DFT results

SOGGA predicts that Ge2SnC2 in C2/m has a calculated electronic band gap of 0.00 eV.
r2SCAN+D3(BJ) predicts that monoclinic benzene (C<sub>6</sub>H<sub>6</sub>) (at 0.5 GPa) (remark: without LO-TO splitting) has a highest phonon wavenumber at q = 0 (without LO–TO splitting) of 3200 1/cm.
PET-OMAD-S (machine-learned potential) gives MgZnPt<sub>3</sub>Si in R3m a mean atomic volume of 15.5 A^3/atom.
PET-OMat-S+D3(BJ) (machine-learned potential) predicts that C7H5NO5 in P-1 has a mean atomic volume of 9.8 A^3/atom. Experiment gives it a volume of 10.21 Å³/atom (298 K, diffraction).
rev-vdW-DF2 predicts that WVTe4 in Cmm2 has a density of electronic states g(E) within roughly 0.2 eV on either side of the Fermi level of 0.650 states/eV per atom.
r2SCAN predicts that Ru3PdGa4 in R-3m has an E<sub>form</sub> of -0.45 eV/atom.
PBEsol gives Ni4Ag5Cu in P4/mmm a density of electronic states g(E) within roughly 0.2 eV on either side of the Fermi level of 1.056 states/eV per atom, a spin polarisation of the electronic states near the Fermi level of -43.98 %, a shear modulus (VRH average) of 51.30 GPa, a Young's modulus E in the Hill approximation of 138.8 GPa, an elastic stiffness coefficient c<sub>11</sub> of 229.9 GPa and an elastic stiffness coefficient c<sub>12</sub> of 101.1 GPa.
PBEsol gives Fr<sub>2</sub>NiF<sub>6</sub> in Fm-3m a mean atomic volume of 20.3 A^3/atom.